First-principles data

- GaInAsSb(11-20) surface (P3m1), d_slab = 8.7 Å: GGA-PBEsol ionization potential 4.8 eV
- 3R graphite (carbon), neutral hydrogen at an interstitial site, biaxially strained by -0.75% in the (0001) plane, supercell of 32 atoms, pure-element chemical potentials: vdW-DF-cx (remark: doubtful: it includes the strain energy of another functional's geometry) formation energy 1.4 eV
- Rb4WSeO6 (P3): GGA-PBE (remark: doubtful: it includes the strain energy of another functional's geometry) formation energy -1.6 eV per atom
- WMoSi4 (C2/m): LDA density of states within about 0.2 eV of the Fermi level 0.083 states/eV per atom
- scheelite-type zirconium(IV) silicate(001) surface, d_slab = 10.5 Å: GGA-PBE (remark: doubtful: it includes the strain energy of another functional's geometry) surface energy 0.8 J/m²
- Cd2AsCl(11-20) surface (P3m1), d_slab = 8.8 Å: GGA-PBE calculated band gap 0.7 eV
- MoN (molybdenum mononitride) (P63/mmc), titanium replacing molybdenum (site 1 of 2), substituted fraction x = 1/16: GGA-PBE (remark: doubtful: it includes the strain energy of another functional's geometry) substitution energy -3.1 eV
- TiWAl6 (C2/m), neutral vacancy on the aluminum sublattice (next to 8 Al, 3 Ti and 1 W), 24-atom supercell, referenced to the pure elements: r²SCAN formation energy 2.3 eV
- K3PtO2(100) surface (P42/mnm), d_slab = 12.5 Å: GGA-PBE work function 2.6 eV
- FeCoPtNi (P4mm): EAM (force field) elastic constant C44 103.1 GPa, Poisson's ratio (Hill average) 0.377, longitudinal speed of sound in a polycrystal 4.284 km/s, transverse speed of sound in a polycrystal 1.907 km/s, elastic Debye temperature 281.0 K
- GaBSb2(11-20) surface (P3m1), d_slab = 4.0 Å: GGA-PBEsol calculated smallest direct gap 0.943 eV
- FeNi2(110) surface (I4/mmm), d_slab = 7.1 Å: GGA-PBE density of states within about 0.2 eV of the Fermi level 1.096 states/eV per atom, largest spin moment on one atom 3.006 μB
- SnHfO3 (R-3), sheet, 2 layers: r²SCAN+rVV10 cleavage energy 0.2 J/m²
- NiAs-type NiTe (P63/mmc), (10-10) surface, 3.4 Å film: WC surface energy 0.8 J/m²
- Re2B(101) surface (I4/mcm), d_slab = 7.0 Å: LDA work function 4.9 eV
- TiZr2SiO8 (C2/m): rigid-ion Morse (force field) volume 11 Å³ per atom
- GaP (gallium monophosphide) (R-3m): GLLB-SC calculated smallest direct gap 1.869 eV [lab value: GaP (F-43m): smallest direct gap = 2.78 eV (E0 end point of the alloy series)]
- rhombohedral diindium trioxide(0001) surface, d_slab = 7.3 Å: GGA-PBEsol surface energy 1.1 J/m²
- Fe (Fm-3m), Ni substituting for Fe, 1 in 27: LDA (remark: doubtful: it includes the strain energy of another functional's geometry) substitution energy 0.2 eV
- GaAlO3(11-20) surface (R3c), d_slab = 4.9 Å: GGA-PBEsol calculated smallest direct gap 2.100 eV [lab value: GaAlO3 (alloy, R-3c): band gap = 6.45 eV (film, XPS energy-loss onset)]
- Cd2MgSeTe2 (P3m1), (11-20) surface, 6.8 Å film: HSE06@PBE ionization potential 6.0 eV
- Li2AgF6(100) surface (P42/mnm), d_slab = 4.7 Å: GGA-PBEsol work function 8.5 eV
- Cd8SSe4Te3 (P3m1), gold replacing cadmium (site 7 of 8), Au doping level: 4.17%: GGA-PBE lattice constant a 4.452 Å, lattice constant c 29.34 Å, mean distance from the doped site to its 4 nearest neighbours 2.667 Å, change in volume per atom -0.611 %
- Li4TiO4 (lithium orthotitanate) (Cmcm), neutral vacancy on the titanium sublattice, supercell of 36 atoms: GGA-PBE mean outward shift of the defect site's first shell of neighbours 0.344 Å, largest shift of a host atom 0.410 Å